Se2F (C2/m) / vdW-DF3-opt1 / V/N: 19.1 Å³/atom
CoPtGa8 (Cmmm) / PBEsol / V/N: 17.6 Å³/atom
GaAlCu2Y (I4mm) / PBEsol / V/N: 16.8 Å³/atom
NiCo5MoTa (P4/mmm) / MACE-MPA-0 (machine-learned potential) / V/N: 11.9 Å³/atom
In2La6N (Fm-3m) / PBEsol / V/N: 28.6 Å³/atom
C4F6 (R-3m), pressure: 3 GPa / HSE06+D3 / V/N: 11.5 Å³/atom
Zn3STe2 (C222), -0.75% equibiaxial strain in (001) / PBEsol / V/N: 22.3 Å³/atom
Ba2PbSi2O7 (I4/mmm), at 10 GPa / r2SCAN / V/N: 11.6 Å³/atom
CsMg3ZnPAs2 (Pmm2), -1.5% biaxial strain in the (010) plane / PBEsol / V/N: 24.0 Å³/atom
Fe4V3NbTa4 (P2/m) / PET-OMat-S (machine-learned potential) / V/N: 14.5 Å³/atom
Ag3Pt5 (Amm2), +1% equibiaxial strain in (001) / PBEsol / V/N: 15.7 Å³/atom
Cu5Ge (C2/m), -1.2% equibiaxial strain in (100) / MACE-MPA-0 (machine-learned potential) / V/N: 12.4 Å³/atom
tetradymite-type Bi2Te2Se (R-3m), +1.5% [11-20] uniaxial strain / GFN1-xTB (tight binding) / V/N: 28.5 Å³/atom
Zn2Pb4N2AsP (Pm) / r2SCAN / V/N: 23.1 Å³/atom
Ga2TeS (P3m1), P3m1 order with 17% unlike pairs / HSE06+D3 / V/N: 26.4 Å³/atom
Sn8AuPt3 (R-3), pressure: 3 GPa / PBEsol / V/N: 22.7 Å³/atom
Ni7PtCoFe3 (Pmmm), -1% equibiaxial strain in (001) / PBEsol / V/N: 11.0 Å³/atom
BaCu2TiS4 (I222), at 4.5 GPa / N12 / V/N: 20.0 Å³/atom
SeO2 (selenium dioxide) (Pmc21), -2% equibiaxial strain in (010) / HSE06+D3 / V/N: 14.4 Å³/atom; vs expt.: unstrained SeO2 (P42/mbc): volume = 14.75 Å³/atom (286 K, diffraction)
TaRbP2O8 (C2/m), +1.5% [001] uniaxial strain / PBEsol / V/N: 16.2 Å³/atom
TaZn7 (Fm-3m), +3% uniaxial strain along [111] / PBEsol / V/N: 14.7 Å³/atom
HfZrSi2O8 (P422) / PBEsol / V/N: 9.6 Å³/atom
CdSiAs2 (Amm2) / PET-OMat-S (machine-learned potential) / V/N: 25.7 Å³/atom
CdK2SiTe4 (Fmm2) / PET-MAD-S 1.6 (machine-learned potential) / V/N: 33.0 Å³/atom
PbZn8 (I4/mmm) / PBEsol / V/N: 16.2 Å³/atom
Zn2Hg2MgTe5 (C2221) / PET-OMat-S (machine-learned potential) / V/N: 33.4 Å³/atom
In3YLa2S6 (C2/m) / PET-OMat-S (machine-learned potential) / V/N: 28.1 Å³/atom
Al4PtCaGe2 (R-3m) / PET-OMat-S (machine-learned potential) / V/N: 20.3 Å³/atom
In3Au3Ni4 (P2/m) / HISS / V/N: 16.5 Å³/atom
Ca2YSbO6 (Fm-3m) / HSE06 / V/N: 13.9 Å³/atom
RhIn2 (Pnma) / PET-OMat-S (machine-learned potential) (remark: doubtful: it relaxed to a cell whose proportions differ from the given one's by over 8%) / V/N: 20.1 Å³/atom
Ni9Fe2As (P4/mmm), pressure: 2.5 GPa / r2SCAN / V/N: 10.9 Å³/atom